Task: estimate the r2SCAN+rVV10 result for Sn2Sb2Te5 (P-3m1, No. 164).
Answer: EFG tensor eigenvalue Vzz for Sn 0.141 ×10²¹ V/m², EFG asymmetry parameter η at the Sn site 0.00, EFG tensor eigenvalue Vzz for Sb -1.11 ×10²¹ V/m², EFG asymmetry parameter η at the Sb site 0.00, Sb NQCC (absolute value) 14.6 MHz and highest Sb NQR frequency 4.38 MHz

Task: estimate the r2SCAN result for Sr2ZrTiO6 (P4mm).
Answer: valence-band hole effective mass within the ab plane 1.4 mₑ and hole mass parallel to the c-axis 5.3 mₑ

Q: What does r2SCAN+rVV10 give for Cs2CdPH (P21/m, No. 11)?
A: The mean atoms-in-molecules (AIM) basin volume for Cs is 40.3 Å^3, the mean atoms-in-molecules (AIM) basin volume for Cd is 25.4 Å^3, the mean atoms-in-molecules (AIM) basin volume for P is 39.7 Å^3 and the mean atoms-in-molecules (AIM) basin volume for H is 13.6 Å^3.

Task: estimate the r2SCAN+rVV10 result for AgIn5S8 (silver indium sulfide) (C2, No. 5).
Answer: E_hull 64 meV atom⁻¹, cohesive energy (E_coh) 3.60 eV/atom and theoretical density 4.42 g/cm³
As measured, AgIn5S8 (spinel, Fd-3m) has a density of 4.85 g/cm³ (experimental, not X-ray).

Task: estimate the r2SCAN+rVV10 result for K3H2Br (P-3m1, No. 164).
Answer: cell volume per atom 26.6 Å^3/atom

Task: estimate the r2SCAN+rVV10 shifted to the HSE06 gap result for La3BiO4Br4 (Pmm2).
Answer: direct absorption onset at α = 1 μm⁻¹ 4.79 eV, calculated E_onset − Eg 0.28 eV, direct absorption onset at α = 10 μm⁻¹ 5.08 eV, direct absorption coefficient at 589 nm 0.00 per μm and theoretical maximum power conversion efficiency of a 0.5 μm thick solar cell from direct absorption 0.0 %

Task: estimate the r2SCAN+rVV10 result for C11H16Cl3N5Pd (P-1, No. 2).
Answer: conduction-band density-of-states effective mass 4.9 mₑ, NC (300 K) 2.7e+20 cm⁻³, spacing of the two lowest CBs 0.01 eV, hole mass 18 mₑ, mh* (DOS) 13 mₑ and effective density of states at the valence band edge at 300 K 1.1e+21 cm⁻³

Task: estimate the r2SCAN+U result for LiMnFeF6 (lithium manganese iron fluoride) (P321, No. 150).
Answer: B0 83 GPa

Q: What does r2SCAN give for intermetallic YMg2Ir (Pnma, No. 62)?
A: The ρλ figure of merit along the worst transport axis is 28.5 ×10⁻¹⁶ Ω m².

Task: estimate the r2SCAN result for ordered Zr0.75Ti0.25Al2 (R3m, No. 160).
Answer: CIELAB lightness L* 80, CIE a* -1, colour coordinate b* 2 and CIELAB chroma C* 2

Task: estimate the r2SCAN+rVV10 result for YSnOSe2 (P4/nmm).
Answer: B0 57 GPa

Q: What does r2SCAN give for CaLa4Al5 (P4/mmm)?
A: The plasma frequency is 2.92 eV, the root mean square (RMS) electron velocity on the Fermi surface is 4.05 ×10⁵ m/s, the ρ0 × λ is 29.7 ×10⁻¹⁶ Ω m², the plasma frequency along the direction where it is lowest is 2.62 eV, the maximum plasma frequency is 3.06 eV and the ρ × λ (best axis) is 26.7 ×10⁻¹⁶ Ω m².

Q: What does r2SCAN give for Rb3Ag2SrF9 (rubidium silver strontium fluoride) (C2/m, No. 12)?
A: The EFG tensor eigenvalue Vzz for Ag is 4.19 ×10²¹ V/m², the EFG asymmetry parameter η at the Ag site is 0.07, the EFG tensor eigenvalue Vzz for Sr is -3.98 ×10²¹ V/m², the EFG asymmetry parameter η at the Sr site is 0.31, the Sr NQCC (absolute value) is 29.4 MHz and the highest Sr NQR frequency is 4.86 MHz.

Task: estimate the r2SCAN result for Pr5Ru2O12 (praseodymium ruthenium oxide) (C2/m, No. 12).
Answer: average spin moment ms per Ru site including the moments it induces 2.5 Bohr magnetons

Q: What does r2SCAN give for intermetallic Ba4Cu3Zn (Pmm2, No. 25)?
A: The interband ε2 at 3 eV is 4.6 and the interband ε2 at 5 eV is 2.4.

Task: estimate the r2SCAN+rVV10 result for PuSb (plutonium antimonide) (P4/mmm, No. 123).
Answer: cell volume per atom 27.1 Å^3/atom
Experiment gives PuSb (Fm-3m) a volume of 30.15 Å³/atom (diffraction).